DFT (LDA) run on magnesium telluride (P4₂/mnm) finished: volume = 34.3 Å³ per atom; vs measured: MgTe (P63mc): volume = 32.42 Å³/atom (diffraction)
LAK run on NbRh₂Pt (P4/mmm) finished: theoretical band gap = 0.00 eV
DFT (LDA) run on NbRh₂Cu (Fm3̄m) finished: volume = 13.7 Å³ per atom
DFT-HSE06 run on KHBr₂ (I4/mcm) finished: theoretical band gap = 5.71 eV
DFT-HSE06 run on BaHfAs2O8 (C2/m), on the lattice of BaHfP2O8 finished: theoretical band gap = 6.22 eV
DFT-r2SCAN run on BaTiP₂S₈ (P3̄), +4.5% biaxial strain in the (0001) plane, other dimensions held (remark: without LO-TO splitting) finished: highest zone-center phonon = 600 cm⁻¹
DFT-r2SCAN run on cubic tungsten carbide (remark: doubtful) finished: mean Fermi velocity = 7.622 10⁵ m/s
MACE-MPA-0 (machine-learned potential) run on Ga₅As₂Sb₃ (R3̄m) finished: volume = 21.9 Å³ per atom